Computed values

Experiment gives WLi2O4 (R-3) a volume of 13.61 Å³/atom (diffraction). Calculations on phenacite-type WLi₂O₄ with HSE06+D3 yield a volume of 13.1 Å³ per atom. Calculations on the niobium iron antimonide NbFeSb (F-43m, No. 216) with optB86b-vdW yield a volume of 17.3 Å³ per atom. Experiment gives Co2Hf (Fd-3m) a volume of 13.68 Å³/atom (diffraction). Calculations on C15 Co₂Hf (Fd-3m, No. 227) with PBEsol yield a volume of 12.9 Å³ per atom. As measured, KInSe2 (C2/c) has a volume of 31.17 Å³/atom (diffraction). Calculations on the potassium indium selenide KInSe₂ (C2/c, No. 15) with revTPSS yield a volume of 32.5 Å³ per atom. As measured, AuY (Pm-3m) has a volume of 22.54 Å³/atom (diffraction). Calculations on B2 AuY (Pm-3m, No. 221) with HSE06+D3 yield a volume of 21.9 Å³ per atom. When Bi4Ge3O12 (I-43d) is measured, the volume is 15.34 Å³/atom (diffraction). Calculations on Bi₄Ge₃O₁₂ (I-43d, No. 220) with r2SCAN+D4 yield a volume of 15.2 Å³ per atom. Measurements on BaZnF4 (Cmc21) find a volume of 14.72 Å³/atom (113 K, diffraction). With r2SCAN0, we obtain for the barium zinc fluoride BaZnF₄ (Cmc2₁, No. 36) a volume of 14.7 Å³ per atom. Calculations on Heusler GaMnRu₂ with SCAN yield a volume of 13.0 Å³ per atom. Measurements on PbSrO3 (Pnma) find a volume of 14.54 Å³/atom (diffraction). With PBEsol, we obtain for orthorhombic PbSrO₃ a volume of 14.7 Å³ per atom. When MoMgO4 (C2/m) is measured, the volume is 13.23 Å³/atom (293 K, diffraction). With optB86b-vdW, we obtain for β-MoMgO₄ (C2/m, No. 12) a volume of 13.6 Å³ per atom. In the lab, Ba2SmInTe5 (Cmc21) shows a volume of 35.76 Å³/atom (153 K, diffraction). With PBE+D3, we obtain for the barium samarium indium telluride Ba₂SmInTe₅ (Cmc2₁, No. 36) a volume of 35.6 Å³ per atom. In the lab, YGa (Cmcm) shows a volume of 23.79 Å³/atom (diffraction). With PBE+D3, we obtain for intermetallic YGa (Cmcm, No. 63) a volume of 23.3 Å³ per atom.